| Formula | Space group | Case | observed | Theory | Remark | Result |
|---|---|---|---|---|---|---|
| Y2NiN2 | I4/mmm | - | - | DFT (r2SCAN) | - | density of states within about 0.4 eV of the Fermi energy 0.271 states/eV per atom |
| Ag8Al | I4/mmm | (001) surface, 4.1 Å film | - | DFT (PBEsol) | - | surface formation energy 1.15 J/m2 |
| TaNb<sub>11</sub> | P2/m, #10 | - | - | HSEsol | - | calculated band-gap energy 0.00 eV |
| SrAg<sub>2</sub>Si<sub>2</sub> | I4/mmm, #139 | - | a = 4.383, c = 10.464 Å (X-ray powder diffraction) | DFT (r2SCAN) | - | cell length a 4.388 Å; c 10.49 Å |
| Sc<sub>2</sub>PdCu | Fm-3m, #225 | - | - | optB88-vdW | - | density of states within about 0.4 eV of the Fermi energy 0.776 states/eV per atom |
| La<sub>6</sub>Co<sub>2</sub>N(110) slab | C2/m, #12 | 3.7 Å thin film | - | r²SCAN+rVV10+SOC | - | density of states within about 0.2 eV of the Fermi energy 1.015 states/eV per atom |
| lithium chloride (LiCl) | - | (110) thin film, thickness ~12 Å, Na replacing the outermost Li atoms | - | DFT (PBEsol) | - | average nearest-neighbour interatomic distance 2.339 Å; height difference Δz between the highest and lowest atoms 10.82 Å; nearest-neighbor distance between a substituted site and the rest of the film 2.473 Å |
| MnNiS4 | Imma | N substituting for S (next to 2 Mn and 1 Ni), 6.25% N | - | DFT (PBEsol) | not the ground state | density of states within about 0.4 eV of the Fermi energy 0.452 states/eV per atom; DOS spin polarization near E<sub>F</sub> -12.72 %; cell spin magnetic moment 8.942 μB; highest spin moment of any atom 2.458 μB |
| MgLaPdAg | R3m, #160 | - | - | PET-OMAD-S (machine-learned potential) | without LO-TO splitting | highest-frequency Γ mode without LO–TO splitting 254 cm-1 |
| Sr<sub>3</sub>InAlSi<sub>2</sub>(010) slab | Imm2, #44 | 11.9 Å thin film | - | DFT (PBEsol) | - | density of states within about 0.2 eV of the Fermi energy 0.468 states/eV per atom |
| CoPtCu<sub>4</sub> | P-3m1, #164 | - | - | DFT (PBEsol) | - | second-order elastic constant C<sub>13</sub> 116.9 GPa; second-order elastic constant C<sub>33</sub> 315.5 GPa; second-order elastic constant C<sub>44</sub> 59.57 GPa; highest spin moment of any atom 1.595 μB; polycrystalline Poisson's ratio ν (Hill average) 0.323; v<sub>L</sub> (polycrystal) 5.080 km s⁻¹ |
| alpha-tungsten monocarbide | - | - | - | rev-vdW-DF2 | - | density of states within about 0.4 eV of the Fermi energy 0.158 states/eV per atom |
| CdZn<sub>6</sub>S<sub>7</sub> | R3m, #160 | Bi atom occupying a Zn lattice site (site 2 of 6), substituted fraction x = 1/18 | - | DFT (r2SCAN) | - | substitutional energy 3.30 eV |
| La<sub>3</sub>Rh<sub>2</sub>NiSn<sub>3</sub>(10-10) slab | P-62m, #189 | 6.5 Å thin film | - | DFT (PBEsol) | - | work function φ 2.54 eV |
| In3Ga2P5 | Imm2 | (010) surface, 10.1 Å film | - | hybrid DFT (HSE06) | - | calculated E<sub>g</sub>^dir 1.880 eV |
| Ru<sub>2</sub>NiCu(110) slab | P4/mmm, #123 | 9.0 Å thin film | - | DFT (PBEsol) | - | density of states within about 0.2 eV of the Fermi energy 1.408 states/eV per atom |
| BaLaAu<sub>4</sub>(11-20) slab | P6/mmm, #191 | 9.5 Å thin film | - | SOGGA | - | work function φ 3.40 eV |
| BaMg6Zn4 | P-6m2 | Sn substituting for Zn (8-fold site), 1 in 12 | - | hybrid DFT (HSE06) | - | substitutional energy -0.63 eV |
| Hg<sub>6</sub>SeTe<sub>5</sub> | P2, #3 | neutral Te antisite on the Hg site (site 2 of 4), supercell of 24 atoms | - | DFT (r2SCAN) | - | mean outward relaxation of the nearest neighbours around the defect 0.142 Å; largest host-atom relaxation distance 0.246 Å |
| Cu2HgGeSe2Te2 | Fmm2 | - | - | hybrid DFT (HSE06) | doubtful | calculated E<sub>g</sub>^dir 0.311 eV |
| Na<sub>2</sub>LiTlCl<sub>6</sub> | R3, #146 | Pb atom occupying a Na lattice site (site 1 of 2), substituted fraction x = 1/6 | - | MS-B86bl | - | cell spin magnetic moment 0.999 μB; highest spin moment of any atom 0.343 μB |
| LaAg<sub>3</sub>Al(100) slab | I4mm, #107 | 4.3 Å thin film | - | HSEsol | - | work function φ 3.72 eV |
| NbSn<sub>2</sub>(101) slab | I4/mcm, #140 | 8.6 Å thin film | - | DFT (PBEsol) | - | surface formation energy 1.19 J/m2 |
| BeZn<sub>2</sub>Te<sub>3</sub>(100) slab | Imm2, #44 | 10.4 Å thin film | - | r²SCAN+rVV10 | - | ionization potential 5.48 eV |
| FrICl2 | #166 | - | - | HISS | - | calculated largest gap near E<sub>F</sub> 4.100 eV; calculated HOMO-LUMO energy gap ΔE<sub>HL</sub> 4.100 eV |
| Hf<sub>2</sub>TiSe<sub>6</sub> | P-31m, #162 | two-dimensional (2D) nanosheet, layer number N = 1 | - | HSE06+D3 | - | cleavage energy E<sub>cl</sub> 0.26 J/m2 |
| Sc<sub>4</sub>PSeS<sub>2</sub> | Imma, #74 | - | - | SOGGA | doubtful: it includes the strain energy of another functional's geometry | E<sub>f</sub> -1.79 eV/atom |
| TaNb3Zn4 | I4mm | - | - | hybrid DFT (HSE06) | - | calculated band-gap energy 0.00 eV |
| ScHfN | P3m1, #156 | - | - | DFT (PBEsol) | - | bulk modulus K 133 GPa |
| Ta<sub>2</sub>MoGe<sub>2</sub>Si<sub>4</sub> | C2, #5 | - | - | DFT (r2SCAN) | - | density of states within about 0.2 eV of the Fermi energy 0.297 states/eV per atom |
| tin dibromide (SnBr<sub>2</sub>) | P6<sub>3</sub>/m, #176 | (10-11) surface, 8.1 Å thin film | - | DFT (PBEsol) | - | EA 3.48 eV |
| WAl<sub>5</sub> | P6<sub>3</sub>22, #182 | Fe atom occupying an Al lattice site (site 2 of 3), substituted fraction x = 1/40 | - | hybrid DFT (HSE06) | doubtful | substitutional energy 0.51 eV |